Cu2ZnSnS4 (space group C2) | HSE06 | cell volume per atom: 20.2 Å³ per atom; vs experiment: Cu2ZnSnS4 (I-4): volume 20.02 Å³/atom (293 K, diffraction)
(100)-oriented Pd4Au3Sn2 surface (space group C2/m), 8.4 Å film | r2SCAN | electronic density of states near the Fermi level (within about 0.2 eV): 0.425 states/eV per atom
Ag10Cu3Au (space group Pm) | PBEsol (remark: doubtful: the k-mesh, or the interpolation on it, may be too coarse) | unit-cell edge length a: 4.885 Å | b-axis lattice constant: 2.820 Å
Ga5AlNP5 (space group Pm) | r2SCAN+D4 | computed max. energy gap near E_F: 0.602 eV | computed energy gap between occupied and unoccupied states: 0.602 eV
In3AlPAs3 (space group Pmm2), Hg_Al, 1 in 4 | MACE-MPA-0+D3(BJ) (machine-learned potential) | substitutional energy: 1.27 eV
Ta3Mo2Fe (space group P4/mmm), (110) surface, 8.9 Å film | r2SCAN | electronic density of states near the Fermi level (within about 0.2 eV): 0.759 states/eV per atom | spin polarization near E_F: 2.82 % | largest on-site spin moment: 2.343 Bohr magnetons
CuIn2S2Se2 (space group C2), As_Se, 1 in 10 | PET-OMAD-S (machine-learned potential) | substitutional energy: 1.00 eV
Sr3In8Sn3 (space group C2/m) | HSE06 | electronic density of states near the Fermi level (within about 0.4 eV): 0.329 states/eV per atom
(110)-oriented Ba2AuSb surface (space group Fm-3m), 8.6 Å film | PBEsol+D3 | computed bandgap: 0.39 eV
Cd5S3Te2 (space group R3m) | HISS | electron effective mass m*: 0.16 m_e
Ba2YInAg2S2Se4 (space group C2/m) | HSE06 | hole effective mass (harmonic mean over directions): 0.481 m_e
Zr4CuAs (space group P4/mcc), (101) surface, 6.2 Å film | PBEsol | E_vac − E_F: 3.55 eV